First-principles data

## ThOTe [P4/nmm]
hybrid DFT (HSE06) results
calculated direct band gap: 0.89 eV
expt.: optical gap 1.45 eV (at an unstated temperature, by optical absorption, on a single crystal)